KTaSb2O6 (space group Pmm2), (001) surface by r2SCAN meta-GGA (remark: may be polar) → surface energy 0.65 J/m2
Na2Ca2N (space group R-3m), (0001) surface by r2SCAN+rVV10 → surface energy 0.42 J/m2
KNaAl2Sb8 (space group P21/m) by r2SCAN+rVV10 → shear modulus 17 GPa, Young's modulus 42 GPa
SeO$_2$ (space group P2$_1$) by r2SCAN+rVV10 → shear modulus 14 GPa, Young's modulus 34 GPa
Al$_2$Sc$_5$LuLa$_8$O$_{24}$ (space group P$\bar{1}$) by r2SCAN meta-GGA → energy of formation -3.75 eV/atom
GdSiBO$_5$ (space group P2$_1$/c) by r2SCAN meta-GGA → energy of formation -3.14 eV/atom
SnHgSr$_2$ (space group Fm$\bar{3}$m) by r2SCAN meta-GGA → net moment 0.00 μB/atom
VPtO$_4$ (space group P2$_1$/m) by r2SCAN+U (remark: the magnetic order is undecided) → net moment 0.00 μB/atom
HfGeTe (space group P4/nmm) by r2SCAN+rVV10 → shear modulus 42 GPa, Young's modulus 98 GPa
PtRuZrHfSb$_2$ (space group Pmm2), (010)-oriented surface by r2SCAN meta-GGA (remark: may be polar) → surface energy 1.72 J/m2
YHSe (space group P-6m2) by r2SCAN meta-GGA → energy of formation -1.66 eV/atom
raspite (PbWO4) (space group P21/c) by HSE06 hybrid DFT → calculated band gap 3.93 eV; vs lab value: optical gap 3.75 eV (6 K, exciton band from reflectance with Kramers-Kronig analysis)
GaAl3S6 (space group Pc) by r2SCAN meta-GGA → density 2.60 g/cm³, energy above competing phases 5 meV/atom, cohesive energy 4.27 eV/atom
Bi$_3$Ni$_2$MnO$_{15}$P$_3$ (space group P$\bar{1}$), temperature: 300 by r2SCAN+U → share of the heat-carrying phonons' scattering that is by four-phonon collisions at 300 K by the Boltzmann equation in r2SCAN+U 7.0 %, free path beyond which half of the heat is carried at 300 K by the Boltzmann equation in r2SCAN+U 46.5 nm
B$_3$O$_3$F$_3$ (space group R$\bar{3}$c) by r2SCAN+rVV10 → net moment 0.00 μB/atom
Pd$_3$Se$_4$ (space group C2/m) by r2SCAN+rVV10 → spin polarisation of the current, negative for the minority spin 0.00 %, root-mean-square Fermi velocity 4.85 10⁵ m/s, lowest plasma frequency of any direction 2.89 eV, resistivity times mean free path 20.6 10⁻¹⁶ Ω m², resistivity times mean free path, along the best axis 15.4 10⁻¹⁶ Ω m², resistivity times mean free path, along the worst axis 28.5 10⁻¹⁶ Ω m²
Mo$_3$Ta$_3$N$_4$ (space group P4mm) by r2SCAN, intrinsic part, bands filled at 300 K (remark: two meshes differ by 20) → spin Hall conductivity in r2SCAN with the spin along its own flow 10 ħ/e S/cm
Ba5Ca2Rh3 (space group Cmc21) by r2SCAN meta-GGA → density 5.15 g/cm³, energy above competing phases 65 meV/atom, cohesive energy 3.27 eV/atom, states at Fermi level 0.61 per eV per atom
ZnCu$_6$Ge$_2$ (space group P$\bar{6}$2m) by r2SCAN meta-GGA → volume 12.8 Å³/atom
Sn$_2$ThN (space group Cmcm) by r2SCAN+rVV10 → volume 24.2 Å³/atom
AlBiSrBaO$_6$ (space group F$\bar{4}$3m) by r2SCAN meta-GGA → net moment 0.00 μB/atom
Ca$_3$B$_2$O$_6$ (space group Pnnm) by r2SCAN meta-GGA → energy of formation -3.12 eV/atom; vs lab value: Ca3B2O6 (R-3c): formation enthalpy -3429.1 kJ/mol (298 K)
PdBe4 (space group I4/m) by r2SCAN meta-GGA → density 5.05 g/cm³, energy above competing phases 97 meV/atom, cohesive energy 4.11 eV/atom, states at Fermi level 0.20 per eV per atom
Cu2HgSiTe3S (space group Cm) by r2SCAN+rVV10 → net moment 0.00 μB/atom
ordered ZnTe$_{0.8}$S$_{0.2}$ (space group Imm2) by HSE06 hybrid DFT → calculated band gap 1.97 eV
ordered Mg$_{0.5}$Zn$_{0.5}$Se$_2$ (space group P2$_1$/c) by r2SCAN+rVV10 → volume 21.4 Å³/atom
Bi$_3$Ho$_8$O$_8$Te (space group P$\bar{3}$m1) by r2SCAN meta-GGA (remark: 4f moments left out) → net moment 0.00 μB/atom
Zn$_2$SiF$_6$ (space group Pa$\bar{3}$) by r2SCAN meta-GGA (remark: with a line 86% as strong at 76 cm⁻¹) → strongest Raman line above 50 cm⁻¹ 170 cm⁻¹
ordered Rb$_{0.75}$K$_{0.25}$GaO$_2$ (space group P2$_1$2$_1$2$_1$), temperature: 200 by r2SCAN+rVV10 → mean lattice thermal conductivity with one isotope of each element at 200 K by the Boltzmann equation in r2SCAN 1.24 W/(m K), share of the heat-carrying phonons' scattering that is by four-phonon collisions at 200 K by the Boltzmann equation in r2SCAN 21.2 %, free path beyond which half of the heat is carried at 200 K by the Boltzmann equation in r2SCAN 28.8 nm
Ba2GdSbO6 (space group Fm-3m) by r2SCAN meta-GGA → volume 15.3 Å³/atom
NiAs$_2$S$_4$ (space group P2$_1$/c) by HSE06+D3 → energy of formation -0.21 eV/atom
BeB$_2$O$_4$ (space group I$\bar{4}$2d) by HSE06 hybrid DFT → calculated least direct gap 9.90 eV